Simulation summary

KTaF6 (R-3m) by HSE06 → theoretical band gap E_g 8.34 eV
PbAl2Si2O8 (P-3) by r²SCAN0 → theoretical band gap E_g 6.75 eV
SrMgGe (Pnma) by HSE06 → theoretical band gap E_g 0.40 eV
AgIn5Se8 (P-42m) by PBEsol → theoretical band gap E_g 0.22 eV; vs observed: band gap 1.1 eV (polycrystal, UV-vis absorption edge)